crystal  symmetry  case  functional  remark  volume [Å³ per atom]  experiment
monoclinic TeSe  C2  -  revPBE+D3(BJ)  -  27.2  -
tetragonal BaZnAsF  P4/nmm  uniaxially strained by -2.4% along [100]  PBEsol  -  20.4  -
rock-salt HfC  -  -  LDA  -  11.9  -
tetragonal Ag$_4$PdNiSn$_2$  P$\bar{4}$m2  -  PBE  -  18.1  -
lonsdaleite (C)  P6$_3$/mmc  under 8 GPa  LCBOP (force field)  -  5.6  C (P63/mmc) at ambient pressure: volume = 5.56 Å³/atom (diffraction)
Au3Cu5In8  P-3m1  -  vdW-DF-cx  -  20.1  -
hexagonal MgSiN$_2$  P$\bar{6}$m2  -  PBE+D3(BJ)  -  9.7  -
rutile GeO2  P42/mnm  -  MACE-MPA-0+D3(BJ) (machine-learned potential)  -  9.6  volume = 9.26 Å³/atom (diffraction)
hexagonal Pt$_4$Ge$_3$Si$_3$  P$\bar{6}$m2  uniaxially strained by +3% along [11$\bar{2}$0]  r2SCAN  -  16.9  -
Ca2NbSnO6  I4/m  -  r2SCAN  -  12.7  -
TiNBr  Cmmm  at 6 GPa  PBE  -  15.6  TiNBr (Pmmn) at ambient pressure: volume = 18.26 Å³/atom (diffraction)
trigonal Al$_3$PAs$_2$  P3m1  -  MACE-MPA-0 (machine-learned potential)  -  22.4  -
In4Sb3P  P-43m  -  r2SCAN  -  32.7  -
trigonal Ga$_4$PAs$_3$  P3m1  under 1.5 GPa  PW91  -  22.7  -
trigonal Co$_2$NI  P3m1  -  PBEsol  doubtful  14.7  -
Ag11CuSn4  Pmm2  -  PBE  -  19.0  -
monoclinic W$_7$Mo  C2/m  -  EAM (force field)  -  15.9  -
rhombohedral Ag$_3$Co$_3$Sn$_2$  R$\bar{3}$m  -  PBE  -  16.1  -
wurtzite GaN  P63mc  -  PBEsol  -  11.4  volume = 11.52 Å³/atom (diffraction)
tetragonal NbP  I4$_1$md  (001) plane strained biaxially by +1.6%  PBEsol  -  15.8  -
monoclinic CdMnSe$_2$  C2/m  (010) plane strained biaxially by +1%  PBEsol  -  20.9  -
rhombohedral ZnAl  R$\bar{3}$m  (0001) plane strained biaxially by +2%  PBE+D3  -  15.5  -
C15 Au$_2$Bi  -  -  PET-OMat-S (machine-learned potential)  -  22.0  volume = 20.87 Å³/atom (diffraction)
hexagonal Ru$_2$GeO  P$\bar{6}$m2  -  MACE-MPA-0 (machine-learned potential)  -  12.8  -